Within GGA-PBEsol, PdNi (space group P-3m1) is found to have a lowest optical phonon frequency at Γ (imaginary shown as negative) of 68.92 cm-1.
Within r²SCAN, Ba2LaCu3O7 (space group Pmmm) (-2% biaxial strain in the (001) plane) is found to have a distance from La to its farthest first-shell neighbor of 2.496 Å and a (001) out-of-plane strain of 1.697 %.
ordered ScGa0.5Al0.5O3 (space group P-6m2, No. 187) was studied in GGA-PBE, where its calculated lowest direct band-gap energy E_dir equals 3.411 eV.
Within GGA-PBE, Mg3SnGe2Si2N8 (space group P1, No. 1) (remark: doubtful: it includes the strain energy of another functional's geometry) is found to have a ΔE_f of -0.56 eV per atom.
wurtzite InAs was studied in SCAN, where its B_0 equals 60 GPa. In experiments on InAs (F-43m), the bulk modulus is 59.1 GPa (300 K).
ScAlIn2O6 (space group R3, No. 146) was studied in B3LYP, where its calculated lowest direct band-gap energy E_dir equals 4.562 eV.
GaAl2AsSb2 (space group Pm) was studied in HSE06@PBE, where its calculated lowest direct band-gap energy E_dir equals 1.048 eV.
BaYbPI (space group R3m, No. 160) was studied in MACE-MPA-0+D3(BJ) (machine-learned potential), where its B_0 equals 39 GPa.
ZnRh2O4 spinel (-1% biaxial strain in the (001) plane) was studied in CHGNet 0.3.0 (machine-learned potential), where its V/N equals 11.5 Å^3/atom. Measurements on unstrained ZnRh2O4 (Fd-3m) find a volume of 11.12 Å³/atom (diffraction).
A sheet of NbMoS4 was studied in PW91+SOC, where its calculated bandgap equals 0.00 eV.
Within GGA-PBE, sphalerite ZnTe (-1.2% biaxial strain in the (001) plane) is found to have a calculated lowest direct band-gap energy E_dir of 1.090 eV. Experimentally, unstrained ZnTe (F-43m) has a band gap of 2.26 eV (298 K).
AuIn8Sb (space group C222) was studied in r²SCAN, where its V/N equals 26.4 Å^3/atom.